Simulation summary

formula; space group; case; experiment; functional; remark; result
orthorhombic InGa5P4As2; C222; Sn(Ga) (site 1 of 3), 1 in 10; -; TM; -; "theoretical max. energy gap near EF 0.807 eV; theoretical energy of the lowest unoccupied state relative to the highest occupied state 0.000 eV"
trigonal Li2BaCaP2; P-3m1; Sr(Ba), 1 in 4; -; DFT (PBEsol); -; "theoretical max. energy gap near EF 0.628 eV; theoretical energy of the lowest unoccupied state relative to the highest occupied state 0.628 eV"
monoclinic Ba2V3O9; P2_1; -; -; HISS; -; "theoretical max. energy gap near EF 4.134 eV; theoretical energy of the lowest unoccupied state relative to the highest occupied state 4.134 eV; largest single-site spin moment (m_max) 0.785 Bohr magnetons"
Li5GaS4; P21/m; I substituting for S (site 1 of 3), 1 in 16; -; LC-ωPBE; doubtful: the result may have an error that comes from the set-up or the analysis; theoretical max. energy gap near EF 5.674 eV
Cu3VSe2Te2; Cmm2; neutral V-on-Te antisite, 32-atom cell; -; HSE06 hybrid DFT; -; "theoretical max. energy gap near EF 0.833 eV; theoretical energy of the lowest unoccupied state relative to the highest occupied state 0.833 eV; M_tot per cell 5 Bohr magnetons; largest single-site spin moment (m_max) 3.147 Bohr magnetons"
Pb2CdO2I2; -; F(O) in a sheet, 1 in 10; -; HSE06 hybrid DFT; -; "theoretical max. energy gap near EF 3.382 eV; theoretical energy of the lowest unoccupied state relative to the highest occupied state 0.000 eV"
orthorhombic Li2SiO3; Cmc2_1; neutral V(O) (4-fold site), 36-atom cell; -; DFT-LDA; -; "theoretical max. energy gap near EF 3.862 eV; theoretical energy of the lowest unoccupied state relative to the highest occupied state 3.862 eV"
triclinic Ga4Al4AsSb7; P1; neutral As(Ga) (site 1 of 4), 32-atom cell; -; HSE06 hybrid DFT; -; "theoretical max. energy gap near EF 0.575 eV; theoretical energy of the lowest unoccupied state relative to the highest occupied state 0.575 eV"
tetragonal RbKCd2As2; P4mm; -; -; mBJ; -; "theoretical max. energy gap near EF 1.303 eV; theoretical energy of the lowest unoccupied state relative to the highest occupied state 1.303 eV"
Rb3NbSeTe3; R3m; neutral Se-on-Te antisite, 32-atom cell; -; HSE06 hybrid DFT; -; "theoretical max. energy gap near EF 1.976 eV; theoretical energy of the lowest unoccupied state relative to the highest occupied state 1.976 eV"
orthorhombic SrGe2; Pnma; Ca(Sr) (9-fold site), 1 in 8; -; GW (G0W0 from r2SCAN); -; "theoretical max. energy gap near EF 0.897 eV; theoretical energy of the lowest unoccupied state relative to the highest occupied state 0.897 eV"
chalcopyrite CdGeAs2; I-42d; Cu substituting for Cd, 25% Cu; undoped CdGeAs2 (chalcopyrite, I-42d): band gap 0.53 eV (298 K); HSE06 hybrid DFT; -; "theoretical max. energy gap near EF 0.500 eV; theoretical energy of the lowest unoccupied state relative to the highest occupied state 0.000 eV"
orthorhombic CuC2N3; Cmcm; As(Cu), 1 in 6; -; DFT-LDA; doubtful: the moment doesn't fit the electron count, so bands are partly filled on this k-mesh; "theoretical max. energy gap near EF 1.741 eV; theoretical energy of the lowest unoccupied state relative to the highest occupied state 0.000 eV"
zincblende ZnSe; F-43m; Cd(Zn), 1 in 27; undoped ZnSe (cubic, F-43m): band gap 2.6 eV; r2SCAN+rVV10; -; "theoretical max. energy gap near EF 1.822 eV; theoretical energy of the lowest unoccupied state relative to the highest occupied state 1.822 eV"
β-Al2TiO5; Cmcm; Cd(Al), 1 in 12; -; DFT (PBEsol); -; "theoretical max. energy gap near EF 2.623 eV; theoretical energy of the lowest unoccupied state relative to the highest occupied state 0.193 eV"
Cu2ZnSnS4; Pmn21; I substituting for S (site 3 of 3), 1 in 16; -; HSE06 hybrid DFT; doubtful: the cell isn't fully relaxed; "theoretical max. energy gap near EF 0.433 eV; theoretical energy of the lowest unoccupied state relative to the highest occupied state 0.433 eV; M_tot per cell 1 Bohr magnetons; largest single-site spin moment (m_max) 0.166 Bohr magnetons"
monoclinic In3Ga3PSb5; Cm; neutral P(Sb) (site 4 of 5), 36-atom cell; -; HSE06 hybrid DFT; -; "theoretical max. energy gap near EF 0.456 eV; theoretical energy of the lowest unoccupied state relative to the highest occupied state 0.456 eV"
spinel CdIn2O4; -; Co(In), 25% Co; -; evGW0@r2SCAN; -; "theoretical max. energy gap near EF 1.660 eV; theoretical energy of the lowest unoccupied state relative to the highest occupied state 1.660 eV"
CuPN2; I-42d; Cr substituting for P, 1 in 8; -; HSE06 hybrid DFT; -; "theoretical max. energy gap near EF 1.283 eV; theoretical energy of the lowest unoccupied state relative to the highest occupied state 0.669 eV; M_tot per cell 1 Bohr magnetons"
orthorhombic MgCd2SnO4; Amm2; neutral Mg(i), 32-atom cell; -; PBEsol+D3(BJ); doubtful: a label or description may not fit the structure that was computed; theoretical max. energy gap near EF 0.431 eV
monoclinic MgCdZn2Te4; Pm; neutral V(Zn) (site 1 of 2), 32-atom cell; -; r2SCAN+D4; doubtful: the moment doesn't fit the electron count, so bands are partly filled on this k-mesh; "theoretical max. energy gap near EF 1.679 eV; theoretical energy of the lowest unoccupied state relative to the highest occupied state 0.000 eV"
monoclinic Sn2Ge5Se2Te5; Cm; I(Se) (next to 6 Ge), 1 in 6; -; HSE06 hybrid DFT; -; "theoretical max. energy gap near EF 0.611 eV; theoretical energy of the lowest unoccupied state relative to the highest occupied state 0.000 eV"
orthorhombic HfGeSiN4; I2_12_12_1; neutral Ge(Si), 28-atom cell; -; DFT (PBEsol); -; "theoretical max. energy gap near EF 2.800 eV; theoretical energy of the lowest unoccupied state relative to the highest occupied state 2.800 eV"
tetragonal Ba2Ca2SbBiS; I4mm; Se(S), 1 in 5; -; HSE06 hybrid DFT; -; "theoretical max. energy gap near EF 1.060 eV; theoretical energy of the lowest unoccupied state relative to the highest occupied state 1.060 eV"
ferroelectric LiTaO3; R3c; Ge substituting for O, 1 in 24; undoped LiTaO3 (R3c): band gap 4.64 eV (optical absorption edge); HSE06 hybrid DFT; -; "theoretical max. energy gap near EF 3.127 eV; theoretical energy of the lowest unoccupied state relative to the highest occupied state 1.363 eV"
PbRuTeO6; P312; -; -; PBE0; -; "theoretical max. energy gap near EF 2.231 eV; theoretical energy of the lowest unoccupied state relative to the highest occupied state 2.231 eV; largest single-site spin moment (m_max) 1.539 Bohr magnetons"
tetragonal MgHfN2; I4_1/amd; Ca(Mg), 25% Ca; -; DFT-LDA; -; "theoretical max. energy gap near EF 0.437 eV; theoretical energy of the lowest unoccupied state relative to the highest occupied state 0.437 eV"
orthorhombic Ga6Al2As7Sb; Pmm2; -; -; DD-PBE0; -; "theoretical max. energy gap near EF 1.049 eV; theoretical energy of the lowest unoccupied state relative to the highest occupied state 1.049 eV"
ferroelectric orthorhombic ZrO2; -; Ca(Zr), 1 in 8; undoped ZrO2 (monoclinic, P21/c): band gap 5.83 eV (direct); HSE06 hybrid DFT; -; "theoretical max. energy gap near EF 3.197 eV; theoretical energy of the lowest unoccupied state relative to the highest occupied state 1.702 eV; M_tot per cell 2 Bohr magnetons; largest single-site spin moment (m_max) 0.614 Bohr magnetons"
InAl2P3; Cc; -; -; mBJ; -; "theoretical max. energy gap near EF 2.427 eV; theoretical energy of the lowest unoccupied state relative to the highest occupied state 2.427 eV"
monoclinic ScInGaN3; Cm; -; -; r2SCAN meta-GGA; -; "theoretical max. energy gap near EF 1.743 eV; theoretical energy of the lowest unoccupied state relative to the highest occupied state 1.743 eV"
InGaAl4Sb6; Pm; -; -; DFT-LDA; -; "theoretical max. energy gap near EF 0.493 eV; theoretical energy of the lowest unoccupied state relative to the highest occupied state 0.493 eV"